Simulation summary

Calculations on Sc6Rh5Ge (Immm) with r2SCAN yield a lattice constant a of 4.560 Å, a lattice constant b of 6.471 Å, a lattice constant c of 13.78 Å, a density of 7.000 g/cm³, a mean distance to the nearest neighbour of 2.774 Å and a shortest distance between two atoms of 2.763 Å.

Calculations on a Zr-for-vanadium substitution (Zr_{V}) (site 2 of 3) in Ba5V5O14 (P-3m1) (1 out of 5) with r2SCAN (remark: doubtful) yield a lattice constant a of 5.861 Å, a lattice constant c of 12.08 Å, a mean distance from the doped site to its 6 nearest neighbours of 2.094 Å and a change in volume per atom of 3.476 %.

With r²SCAN+rVV10, we obtain for an Ir-for-Ge substitution (Ir_{Ge}) in hexagonal GST147 (1 out of 4) a lattice constant a of 4.258 Å, a lattice constant c of 24.05 Å, a mean distance from the doped site to its 6 nearest neighbours of 2.722 Å and a change in volume per atom of -0.781 %.

With HSE06, we obtain for a Zr-for-Al substitution (Zr_{Al}) in chalcopyrite silver aluminium diselenide (1 out of 10) a lattice constant a of 6.006 Å, a lattice constant c of 11.17 Å, a mean distance from the doped site to its 4 nearest neighbours of 2.600 Å and a change in volume per atom of 1.573 %.

With HSE06, we obtain for a Ga-for-Al substitution (Ga_{Al}) in CdAlSbSe (R3m) (doped with 25% gallium) a lattice constant a of 4.347 Å, a lattice constant c of 21.28 Å, a mean distance from the doped site to its 4 nearest neighbours of 2.605 Å and a change in volume per atom of -0.045 %.

With PBEsol, we obtain for a Co-for-Pd substitution (Co_{Pd}) in WPdNi6 (P4/mmm) (1 out of 4) a lattice constant a of 3.577 Å, a lattice constant c of 7.120 Å, a mean distance from the doped site to its 12 nearest neighbours of 2.500 Å and a change in volume per atom of -1.007 %.

With PBEsol, we obtain for a Fe-for-Co substitution (Fe_{Co}) (site 4 of 4) in IrCo (R3m) (doped with 25% iron) (remark: not the ground state) a lattice constant a of 2.638 Å, a lattice constant c of 49.90 Å, a mean distance from the doped site to its 12 nearest neighbours of 2.606 Å and a change in volume per atom of 0.422 %.

Measurements on AgAlS2 (P3m1) find a = 3.5, c = 6.84 Å (diffraction). Calculations on AgAlS2 (P3m1) with r2SCAN yield a lattice constant a of 3.517 Å and a lattice constant c of 6.852 Å.

With r2SCAN, we obtain for a Cd-for-In substitution (Cd_{In}) in InAsS4 (I-4) (1 out of 5) a lattice constant a of 5.792 Å, a lattice constant c of 9.358 Å, a mean distance from the doped site to its 4 nearest neighbours of 2.550 Å and a change in volume per atom of -0.574 %.

Calculations on a Rb-for-Ba substitution (Rb_{Ba}) in NaCl-type barium polonide (1 out of 16) with r2SCAN yield a lattice constant a of 7.213 Å, a mean distance from the doped site to its 6 nearest neighbours of 3.687 Å and a change in volume per atom of 0.447 %.

Calculations on Ge substituting for Bi in a sheet of CuZnBi (1 in 8) with r2SCAN yield a lattice constant a of 3.185 Å, a lattice constant b of 3.854 Å, a height between the outermost atoms of 6.521 Å, a mean distance from the doped site to its 6 nearest neighbours of 2.779 Å and a change in area per atom of -2.417 %.

When Mn3B4 (Immm) is measured, a = 2.96, b = 3.032, c = 12.86 Å (diffraction, on the paper's own axes) and the density is 5.98 g/cm³ (orthorhombic, theoretical density). Calculations on Mn3B4 (Immm) with r2SCAN yield a lattice constant a of 2.942 Å, a lattice constant b of 3.005 Å, a lattice constant c of 12.87 Å, a density of 6.070 g/cm³, a mean distance to the nearest neighbour of 1.935 Å and a shortest distance between two atoms of 1.714 Å.